compound, space group, system, experiment, method, remark, result
Pb3Cl5Br, Cmc21, at 4.5 GPa, -, DFT-LDA, doubtful, hole effective mass (harmonic mean over directions) 2.634 m0
simple cubic Ge, Pm-3m, -, Ge (Fd-3m): volume = 22.63 Å³/atom (diffraction), PW91, -, atomic volume 20.6 A^3/atom
TiGeSi, Fdd2, -, -, DFT (PBEsol), -, atomic volume 14.7 A^3/atom
Hg2SSe, P3m1, "under biaxial strain of +2.4% in the (0001) plane, other dimensions fixed", -, PBE+D3(BJ), -, strain-induced change in total energy 10.45 meV atom⁻¹; mean in-plane stress σ_∥ (positive = tensile) 2.424 GPa
B2AsSb, R3m, -, -, r2SCAN meta-GGA, -, atomic volume 16.0 A^3/atom
Al2IrRh, P4/mmm, -, -, SevenNet-0 (machine-learned potential), -, VRH shear modulus G 40.69 GPa; aggregate Young's modulus Y (VRH) 114.9 GPa; elastic stiffness coefficient c11 253.9 GPa; elastic stiffness coefficient c12 202.2 GPa; elastic stiffness coefficient c13 200.0 GPa; elastic stiffness coefficient c33 251.7 GPa
Na2HCl, R-3m, -, -, DFT-LDA, -, bulk modulus K 27 GPa
AlBrLiN, R3m, -, -, PBE+D3(BJ), -, theoretical band-gap energy 0.00 eV
CdS5Zn4, P3m1, +2% equibiaxial strain in (0001), -, DFT (PBEsol), -, electron band mass 0.17 m0
strontium dioxide, Cmmm, pressure: 4 GPa, SrO2 (I4/mmm) at ambient pressure: volume = 13.76 Å³/atom (diffraction), DFT (PBEsol), -, atomic volume 13.5 A^3/atom
Al3Cu3Ni2, P-6m2, -, -, DFT (PBEsol), -, electronic DOS in a window of about ±0.2 eV centered on the Fermi energy 0.491 states/eV per atom
LiNbO3-type FeInO3, -, -1% equibiaxial strain in (11-20), -, r2SCAN meta-GGA, not the ground state, relative change in the (11-20) interplanar spacing 0.912 %
Ca4Mg7Zn, Amm2, +1% equibiaxial strain in (001), -, MACE-MPA-0 (machine-learned potential), -, atomic volume 27.7 A^3/atom
T′-La-438, -, "under biaxial strain of +2% in the (001) plane, other dimensions fixed", -, revPBE, -, spin polarisation in the vicinity of the Fermi level -55.70 %; largest atomic spin magnetic moment 0.649 μB
Ag2Cl3, R-3c, -, -, DFT-LDA, -, formation energy from the elements -0.54 eV atom⁻¹
Al2As5B2Ga, Imm2, -2% uniaxial strain parallel to [100], -, r2SCAN meta-GGA, -, lattice parameter a 3.650 Å; b-axis length 3.736 Å; cell length c 27.41 Å; density 4.620 g/cc; average nearest-neighbour interatomic distance 2.274 Å; shortest bond length from As to its first coordination sphere 2.155 Å